DFT results

As measured, MgO (Fm-3m) has a volume of 9.34 Å³/atom (296 K, diffraction). DFT (r2SCAN) gives MgO (space group No. 87) a volume per atom of 14 Å³ per atom.

HISS predicts that In2B2N2SbAs (space group Cm) has a volume per atom of 16 Å³ per atom.

As measured, Pd2Si (P-62m) has a volume of 13.94 Å³/atom (diffraction). AM05 gives Fe2P-type Pd$_2$Si a volume per atom of 14 Å³ per atom.

DFT (LDA) predicts that SrPbCu2As2 (space group P-3m1) has a volume per atom of 20 Å³ per atom.

Measurements on unstrained PtSi (Pnma) find a volume of 14.79 Å³/atom (diffraction). SevenNet-l3i5 (machine-learned potential) gives orthorhombic PtSi (space group Pnma) (+1.5% biaxial strain in the (100) plane) a volume per atom of 16 Å³ per atom.

r2SCAN+rVV10 predicts that TaFeCoPb (space group F-43m) has a volume per atom of 15 Å³ per atom.

MACE-MPA-0 (machine-learned potential) predicts that SnCuBa (space group No. 194) has a volume per atom of 30 Å³ per atom.

vdW-DF3-opt2 gives SnAs$_3$ (space group No. 25) a volume per atom of 23 Å³ per atom.

r2SCAN+D3(BJ)-ATM predicts that ZnTi$_3$N (space group No. 194) has a volume per atom of 13 Å³ per atom.

PET-MAD-S 1.6+D3(BJ) (machine-learned potential) gives ZnPbRb$_2$F$_6$ (space group No. 225) (at 5 gigapascals) a volume per atom of 16 Å³ per atom.

TM gives NaRb$_5$S$_2$Te (space group No. 123) a volume per atom of 49 Å³ per atom.

DFT (LDA) gives Cu$_2$TeI$_3$Br$_3$ (space group No. 1) (remark: doubtful: this method may have relaxed the cell to another structure than the given one) a volume per atom of 30 Å³ per atom.